Calculations on GaSbO4 [P-421m] with HSE yield a calculated minimum direct energy gap of 3.09 eV and a calculated fundamental gap including spin–orbit effects of 3.09 eV.

With HSE, we obtain for CuAl4BSe8 [F-43m] a calculated minimum direct energy gap of 0.20 eV.

Calculations on KNa4LiAlAs3 [P-1] with HSE yield a calculated minimum direct energy gap of 1.53 eV.

Calculations on Ag2CdGeS4 [P-42m] with HSE yield a calculated minimum direct energy gap of 1.73 eV. In experiments on Ag2CdGeS4 (Pna21), the band gap is 2.32 eV (UV/vis/NIR diffuse reflectance).

With HSE, we obtain for K2CaTe2 [I41/acd] a calculated minimum direct energy gap of 3.16 eV.

Calculations on Na2LiCa3Mg3Sb2PTe3 [P31m] with r²SCAN yield a calculated minimum direct energy gap of 2.44 eV.

With HSE, we obtain for Bi2O2ICl2 [P-1] a calculated minimum direct energy gap of 2.32 eV.

With HSE, we obtain for GaGe2As [R3m] a calculated minimum direct energy gap of 0.94 eV.

With HSE, we obtain for PbAs2Te4 [C2/c] a calculated minimum direct energy gap of 1.14 eV.

With r²SCAN, we obtain for Ti3Po2O10 [P1] a calculated minimum direct energy gap of 2.81 eV and a calculated fundamental gap including spin–orbit effects of 2.13 eV.

Calculations on KMgBr3 [Cmcm] with HSE yield a calculated minimum direct energy gap of 4.88 eV.

Calculations on NaGeB6 [Cmce] with HSE yield a calculated minimum direct energy gap of 3.37 eV.

With HSE, we obtain for NaGeTe2 [P2/c] a calculated minimum direct energy gap of 1.51 eV.

Calculations on BaAu2SnTe4 [P-421c] with HSE yield a calculated minimum direct energy gap of 1.65 eV.

Calculations on ordered NiW0.5Mo0.5Se2Cl2 [P-6m2] with HSE yield a calculated minimum direct energy gap of 1.50 eV.

With HSE, we obtain for AgHgCdInS4 [I-4] a calculated minimum direct energy gap of 1.31 eV.